{"formula": "MnPt4Zn", "sg": "P4/mmm", "xc": "PET-OMat-S (machine-learned potential)", "remark": "not the ground state", "elastic stiffness coefficient c44 [GPa]": 74.67, "ν (Hill average)": 0.344, "aggregate compressional wave velocity VP [km/s]": 3.949, "polycrystalline transverse sound velocity [km/s]": 1.925, "Debye temperature (elastic) [K]": 261.3}
{"formula": "Al5Ni2RhCo2", "sg": "P4mm, no. 99", "xc": "SevenNet-l3i5 (machine-learned potential)", "elastic stiffness coefficient c44 [GPa]": 80.73, "ν (Hill average)": 0.353, "aggregate compressional wave velocity VP [km/s]": 6.266, "polycrystalline transverse sound velocity [km/s]": 2.986, "Debye temperature (elastic) [K]": 433.1}
{"formula": "Al5Ni2Pt2Ru", "sg": "P4mm, no. 99", "xc": "PET-OMat-S (machine-learned potential)", "elastic stiffness coefficient c44 [GPa]": 94.61, "ν (Hill average)": 0.337, "aggregate compressional wave velocity VP [km/s]": 5.304, "polycrystalline transverse sound velocity [km/s]": 2.631, "Debye temperature (elastic) [K]": 369.9}
{"formula": "CuHgBrI", "sg": "P3m1, no. 156", "xc": "PET-OMat-S (machine-learned potential)", "elastic stiffness coefficient c44 [GPa]": 2.22, "ν (Hill average)": 0.406, "aggregate compressional wave velocity VP [km/s]": 2.121, "polycrystalline transverse sound velocity [km/s]": 0.844, "Debye temperature (elastic) [K]": 88.53}
{"formula": "MoZr4N5", "sg": "R-3m, no. 166", "xc": "PET-OMat-S (machine-learned potential)", "elastic stiffness coefficient c44 [GPa]": 167.6, "ν (Hill average)": 0.308, "aggregate compressional wave velocity VP [km/s]": 7.219, "polycrystalline transverse sound velocity [km/s]": 3.805, "Debye temperature (elastic) [K]": 558.0}
{"formula": "potassium hydrogen fluoride", "sg": "C2/m, no. 12", "case": "cell parameters taken from TlHF2", "xc": "SevenNet-0 (machine-learned potential)", "elastic stiffness coefficient c44 [GPa]": 4.95, "ν (Hill average)": 0.227, "aggregate compressional wave velocity VP [km/s]": 3.398, "polycrystalline transverse sound velocity [km/s]": 2.019, "Debye temperature (elastic) [K]": 245.4}
{"formula": "full-Heusler SnNi2Hf", "sg": "Fm-3m, no. 225", "observed": "Debye temperature 280 K (calorimetric, low-temperature specific heat)", "xc": "r²SCAN", "elastic stiffness coefficient c44 [GPa]": 83.03, "ν (Hill average)": 0.349, "aggregate compressional wave velocity VP [km/s]": 4.637, "polycrystalline transverse sound velocity [km/s]": 2.235, "Debye temperature (elastic) [K]": 302.6}
{"formula": "RuVTa6", "sg": "I4/mmm, no. 139", "xc": "PET-MAD-S 1.6 (machine-learned potential)", "elastic stiffness coefficient c44 [GPa]": 78.36, "ν (Hill average)": 0.300, "aggregate compressional wave velocity VP [km/s]": 4.165, "polycrystalline transverse sound velocity [km/s]": 2.226, "Debye temperature (elastic) [K]": 288.6}
{"formula": "GaHgMn4C2", "sg": "P-6m2, no. 187", "xc": "MACE-MPA-0 (machine-learned potential)", "elastic stiffness coefficient c44 [GPa]": 58.83, "ν (Hill average)": 0.255, "aggregate compressional wave velocity VP [km/s]": 4.910, "polycrystalline transverse sound velocity [km/s]": 2.817, "Debye temperature (elastic) [K]": 408.1}
{"formula": "CoNi12Au3", "sg": "P4/mmm", "xc": "EAM (force field)", "elastic stiffness coefficient c44 [GPa]": 81.00, "ν (Hill average)": 0.339, "aggregate compressional wave velocity VP [km/s]": 4.428, "polycrystalline transverse sound velocity [km/s]": 2.185, "Debye temperature (elastic) [K]": 318.9}
{"formula": "Ta3Sc2S6", "sg": "R32", "xc": "PET-MAD-S 1.6 (machine-learned potential)", "elastic stiffness coefficient c44 [GPa]": 87.78, "ν (Hill average)": 0.209, "aggregate compressional wave velocity VP [km/s]": 5.555, "polycrystalline transverse sound velocity [km/s]": 3.371, "Debye temperature (elastic) [K]": 425.6}
{"formula": "GaNiHf4", "sg": "P4/mcc, no. 124", "xc": "SevenNet-0 (machine-learned potential)", "elastic stiffness coefficient c44 [GPa]": 28.66, "ν (Hill average)": 0.396, "aggregate compressional wave velocity VP [km/s]": 3.535, "polycrystalline transverse sound velocity [km/s]": 1.466, "Debye temperature (elastic) [K]": 185.2}